DFT results

SnWO₅ (space group Pmc2₁) (under uniaxial strain of +1% in the [001] direction) was studied in DFT-PBEsol, where its atomic volume equals 16 Å^3/atom.
Within MACE-MPA-0 (machine-learned potential), Ag₂CuSn (space group Pm) is found to have an atomic volume of 18 Å^3/atom.
TiMoCoAl₅ (space group P4/mmm) (under uniaxial strain of +1.5% in the [100] direction) was studied in DFT (LDA), where its atomic volume equals 14 Å^3/atom.
Within DFT-PBEsol, Na2HCl (space group R-3m) is found to have an atomic volume of 18 Å^3/atom.
OsSbS (space group P2₁/c) was studied in DFT-PBEsol, where its atomic volume equals 18 Å^3/atom.
NaCl-type cesium chloride was studied in PBE+SOC, where its atomic volume equals 44 Å^3/atom. Experimentally, it has a volume of 43.24 Å³/atom (diffraction).
Within DFT (LDA), SnZrS4 (space group P-3m1) is found to have an atomic volume of 21 Å^3/atom.
barium monoxide (space group P4/nmm) was studied in r²SCAN+rVV10, where its atomic volume equals 20 Å^3/atom.
Within revPBE, GaB2As3 (space group Imm2) is found to have an atomic volume of 17 Å^3/atom.
Within PET-OMat-S (machine-learned potential), Cu₃TaAs₂I₂ (space group Cm) is found to have an atomic volume of 25 Å^3/atom.
mercurous oxide (space group Pn3̄m) was studied in rev-vdW-DF2, where its atomic volume equals 24 Å^3/atom.
cubic perovskite magnesium metatitanate was studied in DFT-PBEsol, where its atomic volume equals 11 Å^3/atom. Measurements on MgTiO3 (R-3) find a volume of 10.25 Å³/atom (diffraction).
CoMn (space group P6̄m2) was studied in DFT-PBEsol, where its atomic volume equals 10 Å^3/atom.
Within r²SCAN+rVV10, SnReS₄ (space group P2/m) (external pressure of 2 GPa) is found to have an atomic volume of 19 Å^3/atom.
Within MACE-MPA-0 (machine-learned potential), BaSrHf₂O₆ (space group Cmmm) (under uniaxial strain of -0.75% in the [100] direction) is found to have an atomic volume of 14 Å^3/atom.
Within DFT-PBE, beta-quartz silicon dioxide (+2% (101̄0) biaxial strain) is found to have an atomic volume of 14 Å^3/atom. Experiment gives unstrained SiO2 (P6222) a volume of 13.23 Å³/atom (diffraction).
Within DFT (r2SCAN), SrCaHf₂O₆ (space group P4/mmm) is found to have an atomic volume of 14 Å^3/atom.
Within MACE-MPA-0 (machine-learned potential), lutetium oxychloride (space group P4/nmm) is found to have an atomic volume of 16 Å^3/atom.
Within optB88-vdW, MoPBr (space group P-6m2) is found to have an atomic volume of 19 Å^3/atom.
SbNiO3 (space group R-3c) was studied in MACE-MPA-0 (machine-learned potential) (remark: doubtful: it relaxed to a cell whose proportions differ from the given one's by over 8%), where its atomic volume equals 12 Å^3/atom.
Within DFT (LDA), α-alane (AlH₃) is found to have an atomic volume of 8 Å^3/atom. Experiment gives AlH3 (Pnnm) a volume of 9.52 Å³/atom (293 K, diffraction).
cubic VFeSb was studied in PET-OMat-S (machine-learned potential), where its atomic volume equals 16 Å^3/atom.
Within MACE-MPA-0 (machine-learned potential), nantokite (cuprous chloride) is found to have an atomic volume of 20 Å^3/atom. Measurements on it find a volume of 19.90 Å³/atom (diffraction).
Within rSCAN, AlB2-type yttrium diboride (under uniaxial strain of +1.5% in the [11̄00] direction) is found to have an atomic volume of 12 Å^3/atom. Experimentally, unstrained YB2 (P6/mmm) has a volume of 12.12 Å³/atom (diffraction).
In₃AsSb₂ (space group Imm2) was studied in DFT-PBE, where its atomic volume equals 34 Å^3/atom.
InAlPSb (space group Pmm2) was studied in RPBE, where its atomic volume equals 29 Å^3/atom.
Within PET-OMAD-S (machine-learned potential), WTiO₄ (space group Cmmm) (-1.5% (100) biaxial strain) is found to have an atomic volume of 10 Å^3/atom.
Li₃Ag₃H₅Br (space group P3m1) was studied in DFT-PBEsol, where its atomic volume equals 11 Å^3/atom.
NiMn (space group R3̄m) was studied in DFT (LDA) (remark: doubtful), where its atomic volume equals 10 Å^3/atom. Measurements on NiMn (P4/mmm) find a volume of 11.89 Å³/atom (diffraction).
ordered Sn₀.₂₅Si₀.₇₅O₂ (space group P2/m) (under uniaxial strain of -0.75% in the [001] direction) was studied in DFT-PBEsol, where its atomic volume equals 9 Å^3/atom.
Within DFT (LDA), GeSi₄C (space group Imm2) (under uniaxial strain of +2% in the [001] direction) is found to have an atomic volume of 17 Å^3/atom.
Cd₃SSeTe (space group P3m1) was studied in DFT (r2SCAN), where its atomic volume equals 30 Å^3/atom.